## ScAlN2 in P-4m2, +1% biaxial strain in the (110) plane
DFT-r2SCAN results
atomic volume: 12 A^3/atom

## hexagonal hafnium diboride
DFT-PBEsol results
atomic volume: 10 A^3/atom
lab value: volume = 9.90 Å³/atom (diffraction)

## Tl2ZrF6 in P-3m1, at 2.5 GPa
DFT-PBEsol results
atomic volume: 16 A^3/atom

## corundum-type titanium(III) oxide
DFT (LDA) results
atomic volume: 10 A^3/atom
lab value: volume = 10.44 Å³/atom (diffraction)

## Co5PtCu6 in P-62m
DFT-HSE06 results
remark: doubtful
atomic volume: 12 A^3/atom

## antiperovskite Ni3ZnC
DFT-PBEsol results
atomic volume: 10 A^3/atom

## ZrCu5Ga in P4/mmm
DFT-PBEsol results
atomic volume: 14 A^3/atom

## Ag2AuSbTe4 in I-42m, no. 121
HISS results
atomic volume: 33 A^3/atom

## Cs2SnH6 in Fm-3m, no. 225
r2SCAN+SOC results
atomic volume: 20 A^3/atom

## AgCu in Pm-3m, no. 221
optB88-vdW results
atomic volume: 15 A^3/atom

## In2B3N5 in I-4m2, at 2 GPa
DFT (LDA) results
atomic volume: 9 A^3/atom

## ZrOSe in P4/nmm, no. 129
DFT-PBEsol results
atomic volume: 15 A^3/atom

## Ca4SeSF4 in C2/m, no. 12
SevenNet-0 (machine-learned potential) results
atomic volume: 18 A^3/atom

## ordered Sc0.5In0.5N in P-4m2, no. 115, -0.75% uniaxial strain along [001]
DFT-PBEsol results
atomic volume: 15 A^3/atom

## YNiAl2 in Cmcm, no. 63
BEEF-vdW results
atomic volume: 18 A^3/atom

## LaPt3Al2 in P6/mmm, no. 191
optB88-vdW results
atomic volume: 18 A^3/atom

## ordered BeZn1.5Cd0.5SeTe2 in C2, no. 5, -2% uniaxial strain along [100]
DFT-HSE06 results
atomic volume: 25 A^3/atom

## TiIrZnAl in F-43m, no. 216
DFT-r2SCAN results
atomic volume: 14 A^3/atom

## LaIrSn3 in I4mm
DFT-PBEsol results
atomic volume: 25 A^3/atom

## Rb2LiIrBr6 in P-3m1, no. 164
DFT (LDA) results
atomic volume: 27 A^3/atom

## chalcopyrite ZnGeAs2 in I-42d, +1.2% biaxial strain in the (110) plane
DFT (LDA) results
atomic volume: 22 A^3/atom
lab value: unstrained ZnGeAs2 (I-42d): volume = 22.40 Å³/atom (diffraction)

## ordered ZnGeP0.5As1.5 in C2, no. 5
PBEsol+D3(BJ) results
atomic volume: 21 A^3/atom

## Y6WO12 in R-3, +3% biaxial strain in the (11-20) plane
PET-MAD-S 1.6 (machine-learned potential) results
atomic volume: 14 A^3/atom
lab value: unstrained Y6WO12 (R-3): volume = 13.45 Å³/atom (diffraction)

## Cd2AlAsN4 in Pmn21, no. 31
PET-OMat-S (machine-learned potential) results
atomic volume: 13 A^3/atom

## Ga5AlAs2Sb4 in P3m1
PET-OMAD-S (machine-learned potential) results
atomic volume: 27 A^3/atom

## ordered In0.75Al0.25P0.5Sb0.5 in Pmm2, no. 25
HISS+SOC results
atomic volume: 28 A^3/atom

## Hf2Nb2N3 in Imm2, no. 44
DFT-PBEsol results
atomic volume: 12 A^3/atom

## CaCdMgSi2 in I-4m2, no. 119
DFT-r2SCAN results
atomic volume: 21 A^3/atom

## CaNi3ZnAl in P2/m, no. 10, -1% uniaxial strain along [100]
BEEF-vdW results
atomic volume: 15 A^3/atom

## AgCuAl2 in I-4m2, no. 119
BEEF-vdW results
atomic volume: 16 A^3/atom

## Ga3PSb2 in I-4m2, no. 119
DFT-PBEsol results
atomic volume: 26 A^3/atom

## ordered Hg0.25Zn0.75Se0.5Te0.5 in R3m, no. 160
DFT-PBEsol results
atomic volume: 27 A^3/atom